Compound  Symmetry  Method  Enthalpy of formation [eV/atom]  experiment
LaIr2B2C  I4/mmm  DFT (r2SCAN)  -0.64  -
tetragonal Ca1 Ru3 Ta2  P4/mmm, No. 123  DFT (r2SCAN)  -0.34  -
cubic As1 Te1  Fm-3m, No. 225  r2SCAN+rVV10  0.12  -
orthorhombic Al1 La3 Ni3  Cmcm, No. 63  r2SCAN+rVV10  -0.36  -
rhombohedral Br1 F2 Gd1  R-3m, No. 166  DFT (r2SCAN)  -3.66  -
tetragonal Cs2 Hg1 Si1 Te4  I-42m, No. 121  r2SCAN+rVV10  -0.68  -
monoclinic Cu1 Li1 O2  C2/m, No. 12  DFT (r2SCAN)  -1.25  -
2H-MoTe<sub>2</sub>  -  optB86b-vdW  -0.25  MoTe2 (P21/m): formation enthalpy = -84 kJ/mol, or -0.2902 eV/atom (powder, 298.15 K, quoted from O'Hare and Hope)